Calculated properties

## tetragonal Co3Fe2Ni3 (P4mm), under biaxial strain of +3% in the (110) plane
DFT (PBEsol) results
lattice constant a: 3.507 Å
unit-cell edge length c: 7.164 Å
crystal density: 8.765 g/cc
mean distance to the closest neighbouring atom: 2.420 Å
d_min(Ni–first shell): 2.420 Å
maximum first-shell bond length around nickel: 2.538 Å

## Ta2O5 (Cmmm), -0.5% biaxial strain in the (100) plane
r2SCAN meta-GGA results
computed E_g^dir: 3.306 eV
experiment: unstrained Ta2O5 (Amm2): band gap 4.0 eV (powder, diffuse reflectance)

## cubic perovskite caesium cadmium fluoride, -2.4% biaxial strain in (001), no Poisson relaxation
DFT (PBEsol) results
electron effective mass m*: 0.39 m₀

## TiO2 (Fd-3m), -2.4% uniaxial strain along [001]
DFT (PBE) results
average electronic part of the relative permittivity: 3.224
static refractive index n(0) averaged over directions: 1.796
extraordinary minus ordinary refractive index: -0.033
frequency of the lowest Γ-point optical mode (negative values denote imaginary frequencies): 12.17 cm⁻¹
experiment: unstrained TiO2 (anatase, I41/amd): refractive index 2.54 (at 589 nm, mean of principal indices); unstrained TiO2 (rutile, P42/mnm): electronic permittivity 7 (single crystal, direction not clearly stated), size of the birefringence 0.287 (at 589 nm)

## orthorhombic CoGe2Ni (Pmc21), under uniaxial strain of +1% in the [010] direction
DFT-LDA results
D(E) averaged from about 0.2 eV below to about 0.2 eV above E_F: 0.342 states/eV per atom
E_strained − E_unstrained: 0.640 meV atom⁻¹
uniaxial stress (tension positive): 1.544 GPa

## tetragonal O2SnZn (P4mm)
r²SCAN+rVV10 results
remark: doubtful
directional harmonic mean hole mass ⟨1/m_h*⟩⁻¹: 0.986 m₀

## orthorhombic AlCu6Ge (Pmm2), under biaxial strain of +1% in the (100) plane
DFT (PBEsol) results
mean atomic volume: 12.2 Å³ per atom

## rhombohedral I2NaO8Rb (R-3m)
SevenNet-l3i5+D3(BJ) (machine-learned potential) results
frequency of the lowest Γ-point optical mode (negative values denote imaginary frequencies): 45.50 cm⁻¹

## Ta4AlTe4Se4 (F-43m)
PET-MAD-S 1.6 (machine-learned potential) results
ΔE_f: -0.72 eV atom⁻¹

## trigonal GaIn5P6 (P3m1), under uniaxial strain of -0.75% in the [0001] direction
GFN1-xTB (tight binding) results
mean atomic volume: 25.7 Å³ per atom

## rhombohedral diantimony tritelluride (R-3m), under uniaxial strain of +4.5% in the [11-20] direction
PBE+D3(BJ) results
frequency of the lowest Γ-point optical mode (negative values denote imaginary frequencies): 51.58 cm⁻¹

## trigonal Be2ISb (P3m1)
DFT-LDA results
mean atomic volume: 23.6 Å³ per atom

## monoclinic As2In4NP (Pm), Pm-ordered, unlike-pair fraction 62%
PET-OMat-S (machine-learned potential) results
mean atomic volume: 24.9 Å³ per atom

## rhombohedral Fe3PtS2Si (R-3m), in the PtCo3SiS2 lattice
DFT (PBE) results
D(E) averaged from about 0.2 eV below to about 0.2 eV above E_F: 0.983 states/eV per atom
DOS spin polarization near E_F: -19.72 %
max. atomic spin moment m_s: 1.687 μB

## tetragonal Ba2Cl6CsRb (P4/mmm)
PBE0@PBE results
computed E_g^dir: 6.626 eV

## C54 titanium disilicide (Fddd)
MS2 results
D(E) averaged from about 0.2 eV below to about 0.2 eV above E_F: 0.354 states/eV per atom